CuMn<sub>2</sub>O<sub>5</sub> (space group C2/c, monoclinic)
functional: r2SCAN+U
maximum local magnetic moment: 2.57 μB
spontaneous magnetization: 0.75 T
min(E<sub>non</sub>-FM) − E<sub>FM</sub>: -52 meV per magnetic atom

BaVO<sub>3</sub> (space group P-3m1, trigonal)
functional: r²SCAN
maximum local magnetic moment: 1.12 μB
spontaneous magnetization: 0.00 T
min(E<sub>non</sub>-FM) − E<sub>FM</sub>: -5 meV per magnetic atom

MnCo3Ga2 (space group Cmmm)
functional: r²SCAN
maximum local magnetic moment: 3.36 μB
spontaneous magnetization: 0.00 T
unsigned degree of spin polarisation at E<sub>F</sub>: 0.00 %
min(E<sub>non</sub>-FM) − E<sub>FM</sub>: -28 meV per magnetic atom

NbFeB (space group P-62m, hexagonal)
functional: r2SCAN+rVV10
maximum local magnetic moment: 1.79 μB
spontaneous magnetization: 0.12 T
unsigned degree of spin polarisation at E<sub>F</sub>: 28 %
min(E<sub>non</sub>-FM) − E<sub>FM</sub>: -123 meV per magnetic atom

LaCr<sub>2</sub>Si<sub>2</sub>C (space group P4/mmm, tetragonal)
functional: GGA-PBEsol
remark: the magnetic order is undecided
maximum local magnetic moment: 0.23 μB
spontaneous magnetization: 0.06 T
unsigned degree of spin polarisation at E<sub>F</sub>: 8 %
min(E<sub>non</sub>-FM) − E<sub>FM</sub>: 1 meV per magnetic atom

Dy<sub>3</sub>Co<sub>6</sub>Sn<sub>5</sub> (space group Immm, orthorhombic)
functional: r²SCAN
remark: 4f moments left out
maximum local magnetic moment: 1.89 μB
spontaneous magnetization: 0.00 T
unsigned degree of spin polarisation at E<sub>F</sub>: 0.00 %
min(E<sub>non</sub>-FM) − E<sub>FM</sub>: -39 meV per magnetic atom

ZrFe<sub>4</sub>Si<sub>2</sub> (space group Pnnm, orthorhombic)
functional: r²SCAN
maximum local magnetic moment: 2.58 μB
spontaneous magnetization: 1.15 T
unsigned degree of spin polarisation at E<sub>F</sub>: 4 %
min(E<sub>non</sub>-FM) − E<sub>FM</sub>: 4 meV per magnetic atom

Sc<sub>5</sub>ZrCu<sub>4</sub> (space group P4/mmm, tetragonal)
functional: r²SCAN
remark: the magnetic order is undecided
maximum local magnetic moment: 0.25 μB
spontaneous magnetization: 0.00 T
unsigned degree of spin polarisation at E<sub>F</sub>: 0.00 %
min(E<sub>non</sub>-FM) − E<sub>FM</sub>: -2 meV per magnetic atom

C15 HfZn2 (space group Fd-3m)
functional: r²SCAN
maximum local magnetic moment: 0.61 μB
spontaneous magnetization: 0.25 T
unsigned degree of spin polarisation at E<sub>F</sub>: 5 %
min(E<sub>non</sub>-FM) − E<sub>FM</sub>: 40 meV per magnetic atom

Fe<sub>3</sub>Pt (space group P-6m2, hexagonal)
functional: r²SCAN
maximum local magnetic moment: 3.06 μB
spontaneous magnetization: 0.00 T
unsigned degree of spin polarisation at E<sub>F</sub>: 0.00 %
min(E<sub>non</sub>-FM) − E<sub>FM</sub>: -4.3 meV per magnetic atom
lab value: Fe3Pt (Cu3Au (L1_2) type, ordered, Pm-3m): saturation moment per atom 2.2 μB (extrapolated to 0 K, magnetization); Fe3Pt (Pm-3m): ordered moment 2.7 μB (for Fe)

BaCuV<sub>2</sub>O<sub>7</sub> (space group Pnma, orthorhombic)
functional: r2SCAN+U
remark: the magnetic order is undecided
maximum local magnetic moment: 0.73 μB
spontaneous magnetization: 0.07 T
min(E<sub>non</sub>-FM) − E<sub>FM</sub>: 0.0 meV per magnetic atom

eta-Mo<sub>4</sub>Co<sub>2</sub>C
functional: GGA-PBEsol
remark: the magnetic order is undecided
maximum local magnetic moment: 0.22 μB
spontaneous magnetization: 0.06 T
unsigned degree of spin polarisation at E<sub>F</sub>: 23 %
min(E<sub>non</sub>-FM) − E<sub>FM</sub>: 1 meV per magnetic atom